DFT results

* hexagonal elpasolite CrNaCs$_2$F$_6$: r²SCAN+U (remark: the magnetic order is undecided) net spin moment 0.30 μ_B/atom
* AlZn$_{11}$Pt$_4$ in C2/m, #12: r²SCAN density 11.35 g cm⁻³, energy above the convex hull of competing phases 12 meV per atom, cohesive energy (E$_{coh}$) 3.13 eV/atom, density of states at the Fermi level 0.19 per eV per atom
* ordered TaCoGe$_{0.5}$Si$_{0.5}$ in P2$_1$/m, #11: r²SCAN volume 13.4 Å³/atom
* Bi$_2$Sn$_{12}$HgIr$_{11}$Ni$_2$ in R$\bar{3}$m, #166: r²SCAN density 12.62 g cm⁻³, cohesive energy (E$_{coh}$) 4.90 eV/atom, density of states at the Fermi level 0.399 per eV per atom
* Pb$_2$GeSe$_4$O$_{12}$ in P2$_1$/c, #14: r²SCAN compression modulus 42 GPa
* MnSb2O6 in P321: r²SCAN+U calculated smallest direct band-gap energy E$_g$,dir 1.07 eV [expt.: MnSb2O6 (P321): band gap 1.78 eV (nanostructure, photoacoustic spectroscopy)]
* InPtZr in F$\bar{4}$3m, #216: r²SCAN volume 22.0 Å³/atom
* (010) Pt$_3$B surface in P222$_1$, #17, slab: large: RPBE RPBE adsorption energy of H -0.20 eV, RPBE adsorption energy of S -0.67 eV, RPBE adsorption energy difference E$_{ads}$(H) − E$_{ads}$(S) 0.47 eV